Simulation summary

Sn3TeSeI2 [Cm] by HSE06 -> cell volume per atom 38.0 Å^3/atom
Co$_2$NiSiGe [P-6m2], pressurized to 6 GPa by PBEsol -> product of resistivity and electron mean free path along the c direction 15.41 10⁻¹⁶ Ω m²
KSnH [P21/m] by PBEsol -> electron band mass 0.13 mₑ
AlCo$_2$La [R-3m] by r²SCAN -> cell volume per atom 19.8 Å^3/atom
OsTa$_2$ [P-3m1] by r²SCAN (remark: without LO-TO splitting) -> highest Γ-point phonon frequency 204 cm⁻¹
ordered AlAs$_{0.4}$Sb$_{0.6}$ [I-4m2], +2% (001) biaxial strain by mBJ -> calculated minimum direct energy gap 1.363 eV
Cs2Ag2HfSeS3 [P1] by HSE06 -> avg. distance from S to its 3 NNs 2.544 angstrom
BaSnZnSb2 [Cmc21], at 1 GPa by PBEsol (remark: without LO-TO splitting) -> highest Γ-point phonon frequency 158 cm⁻¹
Pb6S3Se2Te [C2/m] by r²SCAN (remark: doubtful) -> harmonic average of the effective mass of holes over crystal directions 0.147 mₑ
Zn$_4$HgSe$_4$Te [Imm2] by LDA -> electron band mass 0.05 mₑ
niobium disulfide [R-3m], pressurized to 0.5 GPa by HSE06+D3(BJ) -> calculated VBM–CBM gap 0.00 eV [experiment: NbS2 (2H, P63/mmc) at ambient pressure: band gap = 0 eV (a metal, no gap)]
Ba2LaBiO6 [C2/m], -4.5% uniaxial strain along [010] by HSE06 -> cell volume per atom 16.5 Å^3/atom
ZnAgTi$_2$ [I4/mmm] by PBEsol -> cell volume per atom 15.6 Å^3/atom
Mg$_4$S$_2$SeTe [C2/m] by HSE06 -> cell volume per atom 20.3 Å^3/atom
NbKS$_3$ [Amm2] by PBEsol -> E$_f$ -1.02 eV/atom
Rb2KAu3Bi2 [R-3m] by r²SCAN -> cell volume per atom 33.8 Å^3/atom
AuBa$_2$As [R-3m] by TASK -> calculated VBM–CBM gap 1.44 eV
SnSi7 [P3m1], +1.2% biaxial strain in the (0001) plane by HSE06 -> calculated minimum direct energy gap 0.456 eV
InLuFr$_2$I$_6$ [Fm-3m] by LDA (remark: doubtful: it includes the strain energy of another functional's geometry) -> E$_f$ -1.48 eV/atom
germanium nitride [I-43d] by LDA -> E$_f$ -0.27 eV/atom [experiment: Ge3N4 (phase not stated): formation enthalpy = -61.9 kJ/mol, or -0.0917 eV/atom (298 K)]
Ni$_2$LiSi [Fm-3m] by RPA@r2SCAN -> E$_f$ -0.43 eV/atom
CdZn2Se3 [Imm2], at 1 GPa by r²SCAN -> static dielectric constant κ 9.6
Sn$_8$IrZn$_3$ [Pm-3m] by MACE-MPA-0 (machine-learned potential) -> E$_f$ -0.02 eV/atom
CClN [Pmmn], pressurized to 1.5 GPa by r2SCAN+D3(BJ) (remark: without LO-TO splitting) -> highest Γ-point phonon frequency 2272 cm⁻¹ [experiment: CClN (Pmmn) at ambient pressure: highest zone-centre phonon = 2210 cm⁻¹ (polycrystal, 78 K, Raman)]
TiZrBa$_2$O$_6$ [Fm-3m] by HSE06 -> cell volume per atom 13.6 Å^3/atom
LiNaSe [F-43m] by r²SCAN -> electron band mass 0.29 mₑ
AlFeReCr [Pmmm] by optB88-vdW (remark: doubtful: it includes the strain energy of another functional's geometry) -> enthalpy of mixing ΔH$_{mix}$ from the Pmmm end members Cr$_2$FeAl and Re$_2$FeAl -5.819 meV per atom
HgCa$_2$P$_2$ [I4/mmm] by LAK -> harmonic average of the effective mass of holes over crystal directions 0.452 mₑ
defect chalcopyrite zinc aluminum telluride, keeping the CdAl$_2$Te$_4$ lattice by PBEsol -> electron band mass 0.17 mₑ
Sn$_2$Al$_3$CoY$_3$ [P-62m] by MS2 -> cell volume per atom 21.1 Å^3/atom
NaCdClBr2 [P21/m] by r²SCAN -> ρ$_{calc}$ 3.902 g/cm^3, average nearest-neighbor distance 2.693 angstrom, lattice parameter along the a axis 7.170 angstrom, b lattice parameter 4.083 angstrom, c 9.906 angstrom, β (conventional cell) 104.0 °
ZnHgPb$_4$Te$_6$ [P3m1] by r²SCAN -> harmonic average of the effective mass of holes over crystal directions 0.500 mₑ